Simulation summary

Task: estimate the MACE-MPA-0 (machine-learned potential) result for Ca3Al3Sn2VO14 (#150).
Answer: mean atomic volume 13 Å^3/atom

Q: What does HSE06+D3(BJ) give for C24H28N2O4 (#15) (at 2 GPa)?
A: The computed bandgap is 2.2 eV.

Task: estimate the PBEsol result for the barium indium oxide Ba3In2O6 (#139).
Answer: enthalpy of formation -2.3 eV per atom

Q: What does PBEsol+SOC give for Cs4IrS4 (C2/m) (+3% uniaxial strain along [100]) (remark: not the ground state)?
A: The maximum atom-resolved spin moment is 1.220 Bohr magnetons and the maximum absolute site-resolved orbital moment m_orb is 0.310 Bohr magnetons.

Q: What does MEAM (force field) give for FeCo2Ni2 (R3m)?
A: The elastic stiffness coefficient c44 is 72.43 GPa, the Hill-averaged Poisson ratio is 0.325, the longitudinal wave speed c_L in a polycrystal is 6.078 km s⁻¹, the transverse elastic wave velocity in the polycrystal is 3.097 km s⁻¹ and the θ_D from the mean sound velocity is 462.1 K.

Q: What does Stillinger-Weber (force field) give for Hg4SSe2Te (#160)?
A: The lowest q = 0 optical phonon frequency ν_opt (minus sign if imaginary) is 30.19 cm^-1.

Task: estimate the r2SCAN result for BaEuCu2Se2F2 (#99).
Answer: maximum atom-resolved spin moment 6.565 Bohr magnetons and median optical transition energy 5.034 eV

Task: estimate the optPBE-vdW result for the Eu-Pd compound EuPd (#63).
Answer: net magnetic moment μ 3.5 μ_B/atom

Q: What does HSE06 give for Pb2ZnSeTe2 (#139) (remark: doubtful: it includes the strain energy of another functional's geometry)?
A: The enthalpy of formation is -0.4 eV per atom.

Task: estimate the r2SCAN result for the Hf-Ga compound Hf3Ga2 (#127).
Answer: bulk modulus B 129 GPa

Task: estimate the HISS result for the zirconium cobalt platinum silicide Zr2CoPtSi2 (#12).
Answer: bulk modulus B 203 GPa

Q: What does r2SCAN+D3(BJ) give for C14H24Si2 (C2/m) (at 0.5 GPa)?
A: The mean atomic volume is 9 Å^3/atom.
When C14H24Si2 (C2/m) at ambient pressure is measured, the volume is 10.27 Å³/atom (173 K, diffraction).